Calculated properties

At the DFT (r2SCAN) level, γ-CaSO4 (P6222) shows an electronic permittivity of 2.34, an ionic permittivity of 3.61, a refractive index of 1.53, a birefringence of 0.066, a reflectance below the gap of 0.044 and an electronic polarisability of 6.52 Å³ per formula unit. In experiments on it, the refractive index is 1.505 (soluble anhydrite). In experiments on CaSO4 (anhydrite, Cmcm), the electronic permittivity is 2.5 (polycrystal, optical frequencies) and the size of the birefringence is 0.044 (at 589 nm, gamma minus alpha).
According to DFT (r2SCAN), Al1 C1 N1 Si1 (P3m1) has a mean phonon frequency (Al) of 420 cm-1, a mean phonon frequency (Si) of 480 cm-1, a mean phonon frequency (C) of 723 cm-1 and a mean phonon frequency (N) of 637 cm-1.
At the DFT (r2SCAN) level, α-Ti (P63/mmc) (at a temperature of 600 K) (remark: metallic, and in good metals electrons carry most of the heat; by r2SCAN, their part is 16 W/(m K) at 300 K; the lattice part leaves out scattering by electrons, so may be too high) shows a lattice thermal conductivity (a) of 7.4 W/(m K), a lattice thermal conductivity (b) of 7.4 W/(m K) and a lattice thermal conductivity (c) of 8.4 W/(m K).
According to HSE06 with spin–orbit coupling, holes in the valence band of Hf1 S2 (P63/mmc) has a Seebeck coefficient at 900 K (doping 1e+18 per cm³) of 728 μV/K, a Seebeck coefficient at 900 K (doping 1e+19 per cm³) of 530 μV/K, a Seebeck coefficient at 900 K (doping 1e+20 per cm³) of 332 μV/K and a Seebeck coefficient at 900 K (doping 1e+21 per cm³) of 142 μV/K.
According to r2SCAN+rVV10, rock-salt LaSb (Fm-3m) has a vibrational free energy (50 K) of 18 meV/atom, a vibrational free energy (100 K) of 12 meV/atom, a vibrational free energy (200 K) of -16 meV/atom, a vibrational free energy (298 K) of -56 meV/atom, a vibrational free energy (600 K) of -222 meV/atom and a vibrational free energy (1000 K) of -502 meV/atom.
At the r2SCAN+rVV10 level, Ge1 Sn1 Te2 (R3m) shows a mean phonon frequency of 97 cm-1, a Debye temperature of the mean phonon frequency of 187 K, a widest phonon gap of 25 cm-1, a zero point energy of 18.1 meV/atom and an isochoric specific heat at 298 K of 0.219 J/(g K).
According to HSE06 with spin–orbit coupling, holes in the valence band of Al1 N1 O1 Zn1 (Pmc21) has a highest power factor over relaxation time (300 K) of 16 ×10¹⁰ W/(m K² s), a highest power factor over relaxation time (600 K) of 37 ×10¹⁰ W/(m K² s) and a highest power factor over relaxation time (900 K) of 52 ×10¹⁰ W/(m K² s).
At the DFT (r2SCAN) level, Mo1 N3 Y1 (P21/m) (at a temperature of 600 K) shows a cubic forces at classical thermal displacements percent of harmonic of 19, a four phonon percent of heat carrying phonons scattering of 7 and a tunnelling percent of conductivity of 5.
According to HSE06 with spin–orbit coupling, holes in Zn2InSbO6 (R3) has a Seebeck coefficient at 600 K (doping 1e+18 per cm³) of 854 μV/K, a Seebeck coefficient at 600 K (doping 1e+19 per cm³) of 656 μV/K, a Seebeck coefficient at 600 K (doping 1e+20 per cm³) of 458 μV/K and a Seebeck coefficient at 600 K (doping 1e+21 per cm³) of 260 μV/K.
At the DFT (r2SCAN) level, orthorhombic Tb2TiO5 shows a formation energy of -3.75 eV per atom.
According to DFT (r2SCAN), LiInP2O7 (P21) (remark: signs depend on the cell's orientation) has a piezoelectric stress coefficient (e34) of 0.09 C/m² and a piezoelectric stress coefficient (e36) of -0.07 C/m².
At the r2SCAN+rVV10 level, GaTe (R3m) shows a volume of 30.4 Å³ per atom. In the lab, GaTe (C2/m) shows a volume of 29.94 Å³/atom (diffraction).
According to HSE06 with spin–orbit coupling, As1 Ge2 P3 Zn2 (C2) has a undoped Seebeck coefficient with scattering by density of states (900 K) of 310 μV/K.
According to DFT (r2SCAN), N2 O3 Zr3 (Cm) has a strongest Raman line of 641 cm-1, a strongest Raman line percent of area of 12, a strongest Raman line efficiency of 250 ×10⁻⁹ per cm per sr, a total Raman efficiency of 2100 ×10⁻⁹ per cm per sr and a mean electronic permittivity of 5.40.
At the r2SCAN with spin–orbit coupling level, conduction electrons in Al2 O6 Sr3 (I4/mmm) shows a Seebeck coefficient at 600 K (doping 1e+18 per cm³) of -588 μV/K, a Seebeck coefficient at 600 K (doping 1e+19 per cm³) of -392 μV/K, a Seebeck coefficient at 600 K (doping 1e+20 per cm³) of -216 μV/K and a Seebeck coefficient at 600 K (doping 1e+21 per cm³) of -77 μV/K.
According to DFT (r2SCAN), Ba1 Li2 S4 Si1 (I-42m) (at a temperature of 300 K) has a lattice thermal conductivity of 3.2 W/(m K), an isotopically pure lattice thermal conductivity of 3.2 W/(m K), a lattice thermal conductivity in 100 nm grains of 2.1 W/(m K), a lattice thermal diffusivity of 1.9 mm²/s, an isochoric heat capacity of 1.64 MJ/(m³ K) and a heat capacity weighted anharmonic linewidth percent of frequency of 2.6.
At the HSE06 with spin–orbit coupling level, electrons in Bi3InSn2Se8 (C2/m) shows a Seebeck coefficient at 900 K (doping 1e+18 per cm³) of -84 μV/K, a Seebeck coefficient at 900 K (doping 1e+19 per cm³) of -91 μV/K and a Seebeck coefficient at 900 K (doping 1e+20 per cm³) of -76 μV/K.
According to r2SCAN+rVV10 and r2SCAN, Bi1 In1 Se2 (R3m) (remark: signs depend on the cell's orientation) has a piezoelectric stress coefficient (e15) of 0.58 C/m², a piezoelectric stress coefficient (e22) of -0.43 C/m², a piezoelectric stress coefficient (e31) of 0.68 C/m² and a piezoelectric stress coefficient (e33) of 2.85 C/m².
At the r2SCAN+U level, Mn1 O6 Te1 Ti1 (P-31c) (at a temperature of 600 K) shows a median free path (heat carriers) of 10 nm, a median speed (heat carriers) of 3.2 km/s and a median lifetime (heat carriers) of 3.3 ps.
According to r2SCAN+rVV10 and r2SCAN, RbLuS2 (R-3m) has a mean longitudinal polar phonon of 35 meV.
According to HSE06 with spin–orbit coupling, holes in the valence band of Br1 S1 Sb1 (Pnma) has a highest power factor over relaxation time (300 K) of 9.2 ×10¹⁰ W/(m K² s), a highest power factor over relaxation time (600 K) of 25 ×10¹⁰ W/(m K² s) and a highest power factor over relaxation time (900 K) of 37 ×10¹⁰ W/(m K² s).
According to hybrid DFT (HSE06), Mg1 S14 Si2 Y6 (P3) has an electronic permittivity of 6.14, a refractive index of 2.48, a birefringence of 0.017, a reflectance below the gap of 0.180 and an electronic polarisability of 72.2 Å³ per formula unit.
At the DFT (r2SCAN) level, Ga2 Y1 (P6/mmm) shows a percent change of axes for 1 percent of volume (a) of 0.26 and a percent change of axes for 1 percent of volume (c) of 0.49.
According to hybrid DFT (HSE06), the O 1s core level of rock-salt BaO (Fm-3m) has a binding energy from the valence band top of 525.76 eV.
At the DFT (r2SCAN) level, Al1 N1 Zr3 (Cmcm) shows a resistivity at 300 K (a) of 16 μΩ cm, a resistivity at 300 K (b) of 120 μΩ cm and a resistivity at 300 K (c) of 44 μΩ cm.
At the r2SCAN+U level, Mo1 O4 P1 (Cmcm) (at a temperature of 600 K) shows a median free path (heat carriers) of 46 nm, a median speed (heat carriers) of 3.7 km/s and a median lifetime (heat carriers) of 9.3 ps.
According to r2SCAN+U, Mg7 Ni1 O16 Si4 (P-1) (at a temperature of 300 K) has a frequency below which heat is carried (50%) of 97 cm-1 and a frequency below which heat is carried (90%) of 220 cm-1.
At the r2SCAN+rVV10 level, Ag3 Nb1 S2 Se2 (Cmm2) shows a vibrational free energy (50 K) of 29 meV/atom, a vibrational free energy (100 K) of 23 meV/atom, a vibrational free energy (200 K) of -2 meV/atom, a vibrational free energy (298 K) of -36 meV/atom, a vibrational free energy (600 K) of -186 meV/atom and a vibrational free energy (1000 K) of -443 meV/atom.
According to DFT (r2SCAN), α-TaO(PO4) has an isochoric specific heat at 298 K of 0.391 J/(g K).
According to DFT (r2SCAN), Mo1 Sc1 (P4/nmm) has a resistivity rise at 300 K of 0.37 % per K, a resistivity at 77 K of 2.4 μΩ cm, a resistivity of 8nm wire along best of three axes at 300 K of 28 μΩ cm, a current weighted mean free path at 300 K of 7.7 nm, a Drude lifetime at 300 K of 17 fs and an electronic thermal conductivity by Wiedemann Franz at 300 K of 39 W/(m K).
At the r2SCAN+rVV10 and r2SCAN level, Ag1 Ga1 Mg2 Te4 (I-42m) shows a strongest Raman line of 139 cm-1, a strongest Raman line percent of area of 34, a strongest Raman line efficiency of 1800 ×10⁻⁹ per cm per sr, a total Raman efficiency of 5300 ×10⁻⁹ per cm per sr and a mean electronic permittivity of 6.75.
At the HSE06 with spin–orbit coupling level, conduction electrons in Ag1 Se3 Sr1 Y1 (Cmcm) shows a Seebeck coefficient at 900 K (doping 1e+18 per cm³) of -611 μV/K, a Seebeck coefficient at 900 K (doping 1e+19 per cm³) of -414 μV/K, a Seebeck coefficient at 900 K (doping 1e+20 per cm³) of -224 μV/K and a Seebeck coefficient at 900 K (doping 1e+21 per cm³) of -79 μV/K.